Simulation summary

* ordered Mg0.8Zn0.2O (C2/m): DD-RSH-CAM with spin-orbit coupling computed E_gap 7.3 eV
* Ni20Zn3B6 (Fm-3m): r2SCAN mean atomic volume 10 Å³/atom; vs experiment: volume = 10.14 Å³/atom (diffraction)
* PbCu2CdSe3S (Cm), (20-1)-oriented surface: r2SCAN surface energy σ 0.3 J m⁻²
* ScFe3Co8Ga4 (R-3m): r2SCAN G 93 GPa, tensile modulus 238 GPa